Simulation summary

| Crystal | Space group | Case | Method | Remark | Result | measured |
|---|---|---|---|---|---|---|
| Ga$_2$ReMnSi$_2$ | Imma | - | SOGGA11 | - | mean electron mass 0.89 m_e | - |
| CdTe | R3m | - | MS-B86bl | - | volume 35.6 Å³/atom | CdTe (F-43m): volume 34.01 Å³/atom (diffraction) |
| Al$_5$Mg | P1 | - | PBEsol | - | calculated band gap 0.00 eV | - |
| WMoNaCs$_3$O$_8$ | P3m1 | +1% (0001) biaxial strain | RS-DDH | - | calculated smallest direct gap 7.997 eV | - |
| SnCu$_2$ | Fm$\bar{3}$m | - | HSE06 | - | lowest optical phonon at the zone centre (negative if imaginary) 112.8 cm⁻¹ | - |
| AuAgMg$_4$Eu$_2$ | Amm2 | - | PBEsol | - | volume 24.1 Å³/atom | - |
| NiFeHfSi$_2$ | I$\bar{4}$m2 | - | RPA@r2SCAN | - | energy of formation -0.56 eV/atom | - |
| β-Mo$_2$HfO$_8$ | C2/c | +1% (001) biaxial strain | PBEsol | - | volume 13.0 Å³/atom | - |
| Mg3Hg3Zn2O8 | P4mm | - | r2SCAN | - | volume 11.7 Å³/atom | - |
| Ga$_6$P$_3$As$_2$Sb | Pmm2 | - | HSEsol | - | volume 21.9 Å³/atom | - |
| Pd$_3$Co | P4/mmm | +2% (001) biaxial strain | MEAM (force field) | - | volume 14.0 Å³/atom | - |
| IrCoSc$_8$ | P$\bar{1}$ | - | PBEsol | - | bulk modulus 68 GPa | - |
| TiO$_2$ | Pna2$_1$ | - | HISS | - | calculated smallest direct gap 5.875 eV | TiO2 (anatase, I41/amd): smallest direct gap 3.98 eV (experiment quoted from earlier work) |
| L12 ZrPt3 | Pm-3m | - | EAM (force field) | - | volume 17.5 Å³/atom | volume 15.88 Å³/atom (diffraction) |
| TiLi$_2$Cs$_2$Te$_4$ | C222 | - | LDA | doubtful: it includes the strain energy of another functional's geometry | energy of formation -0.99 eV/atom | - |
| Ga$_2$CuPd | P4/mmm | - | PBEsol | - | lowest optical phonon at the zone centre (negative if imaginary) 76.14 cm⁻¹ | - |